[HSE06] InN4ScY2 (P4mm, #99), -1% biaxial strain in the (001) plane: computed smallest direct gap = 1.437 eV
[r²SCAN] CsNaSeF6 (P312), -2% biaxial strain in the (0001) plane: computed smallest direct gap = 4.975 eV
[rVV10] F2Hg (Pnma, #62), +3% uniaxial strain along [100], other dimensions held: computed smallest direct gap = 0.755 eV
[HSE06] SrZnOS (P63mc), on the lattice of BaZnOS: computed smallest direct gap = 3.298 eV
[SOGGA] Sr2TiZrO6 (C2/m): computed smallest direct gap = 2.682 eV
[HSE06] RbLiS (P-6m2), on the lattice of RbLiSe: computed smallest direct gap = 3.250 eV
[HSE06] BaCaF6Sr (Imm2, #44): computed smallest direct gap = 8.890 eV
[HISS] OPb (I4/m, #87), +2.4% shear strain between [100] and [001]: computed smallest direct gap = 2.711 eV [experiment: unstrained OPb (P4/nmm): smallest direct gap 2.84 eV (300 K, optical absorption)]
[TASK] Al2GaN3 (Imm2, #44), +1% biaxial strain in the (001) plane: computed smallest direct gap = 4.612 eV [experiment: Al2GaN3 (alloy, P63mc): band gap 4.87 eV (film, optical transmittance and reflectance)]
[r²SCAN+D3(BJ)] CdInPS (R3m, #160): computed smallest direct gap = 1.146 eV
[r²SCAN] Au2CsF8Rb (Imm2, #44): computed smallest direct gap = 3.052 eV
[HISS] GaInS3 (P63/mmc, #194): computed smallest direct gap = 1.374 eV [experiment: GaInS3 (P61): band gap 2.73 eV (imaging spectroscopic ellipsometry)]
[GGA-PBEsol] BaCd2O3 (P-3m1, #164): computed smallest direct gap = 1.010 eV
[HSE06] K2AsBr5 (C2), on the lattice of K2SbBr5: computed smallest direct gap = 3.041 eV
[r²SCAN+D3(BJ)-ATM] Cl4Cs2RbTl (I4/mmm, #139), -2% uniaxial strain along [001]: computed smallest direct gap = 4.373 eV
[HISS+SOC] chalcopyrite GeP2Zn (I-42d, #122), +3.38% shear strain between [100] and [001]: computed smallest direct gap = 2.202 eV [experiment: unstrained GeP2Zn (chalcopyrite, I-42d): smallest direct gap 2.34 eV (298 K, at Gamma)]